DFT results

Task: estimate the r2SCAN result for orthorhombic MnCN2 (manganese carbodiimide) (space group Pnnm).
Answer: magnetic moment 0.00 μ_B/atom

Task: estimate the r2SCAN+U+rVV10 result for trigonal GeO2 (germanium dioxide) (space group P-3m1).
Answer: calculated band-gap energy 3.97 eV
As measured, GeO2 (rutile, P42/mnm) has a band gap of 4.6 eV.

Q: What does DD-r2SCANH with spin-orbit coupling give for hexagonal CsTlO2 (space group P63/mmc)?
A: The DD-r2SCANH minimum direct gap minus fundamental gap is 0.09 eV.

Task: estimate the r2SCAN+U result for tetragonal CrTiF6 (space group P4/mmm).
Answer: ρ_calc 3.04 g/cm³, energy above the lowest-energy combination of other phases 39 meV per atom and DOS at the Fermi level 0.16 per eV per atom

Task: estimate the r2SCAN result for orthorhombic CaBe(CO3)2 (space group C2221).
Answer: magnetic moment 0.00 μ_B/atom

Q: What does r2SCAN give for rhombohedral Hf2SiTe2 (space group R-3m)?
A: The magnetic moment is 0.00 μ_B/atom.

Q: What does r2SCAN give for rhombohedral KTa(PO4)2 (space group R-3)?
A: The G is 24 GPa and the E is 50 GPa.

Task: estimate the r2SCAN result for monoclinic RbAs2F7 (space group C2/m).
Answer: volume 17.0 A^3/atom

Q: What does HSE06+D3 give for KCuSe (space group P63/mmc)?
A: The calculated E_g^dir is 1.59 eV, the ρ_calc is 4.44 g/cm³ and the energy above the lowest-energy combination of other phases is -35 meV per atom.

Q: What does r2SCAN+U, with Eu²⁺ and U = 5 eV give for orthorhombic EuIrZn2 (space group Cmcm)?
A: The position of the lowest unoccupied 4f level (r2SCAN+U) is 8.7 eV and the position of the highest occupied 4f level (r2SCAN+U) is -1.3 eV.

Q: What does PBE give for alpha-arsenic telluride (space group C2/m)?
A: The volume is 30.9 A^3/atom.
Experiment gives it a volume of 28.25 Å³/atom (diffraction).

Q: What does PBE give for monoclinic SrSi2O5 (space group C2/c)?
A: The formation energy per atom is -2.77 eV/atom.